First-principles data

crystal  space group  functional  cell volume per atom [Å³/atom]  experiment
trirutile zinc tantalate  -  revPBE  12.0  ZnTa2O6 (Pbcn): volume = 11.32 Å³/atom (diffraction)
CrB-type ScSi  Cmcm  PBE0  17.9  -
NdFeO3  Pnma  r²SCAN0  11.7  volume = 11.82 Å³/atom (293 K, diffraction)
double perovskite Ca2AlTaO6  -  LDA  10.7  -
mercury(II) chloride  Pnma  r²SCAN  28.2  volume = 27.37 Å³/atom (diffraction)
SnP2S6  R3  HSEsol  23.2  -
Na2MoO4  Fd-3m  PBE0  13.5  volume = 13.50 Å³/atom (298 K, diffraction)
Tl4CdI6  P4/mnc  rVV10  37.9  volume = 37.16 Å³/atom (293 K, diffraction)
palladium(II) selenide  P42/mbc  LDA  19.0  volume = 19.50 Å³/atom (153 K, diffraction)
LiYbW2O8  P2/c  HSE06+D3  11.7  volume = 11.82 Å³/atom (diffraction)
MnPd  Pm-3m  PBE  14.6  volume = 15.63 Å³/atom (diffraction)
Mn5Si3-type Zr5Si3  P63/mcm  r²SCAN+D3  19.0  volume = 18.71 Å³/atom (diffraction)
rock-salt sodium fluoride  Fm-3m  PET-OMATPES (a learned potential that was trained on r²SCAN), at its own relaxed structure and not DFT's  11.9  volume = 12.49 Å³/atom (341 K, diffraction)
Nb3Se5Cl7  P21/m  r²SCAN  27.0  volume = 24.81 Å³/atom (diffraction)
CsGdZnTe3  Cmcm  r²SCAN+rVV10  36.0  volume = 35.98 Å³/atom (153 K, diffraction)
GdIn3  Pm-3m  vdW-DF-cx  24.3  -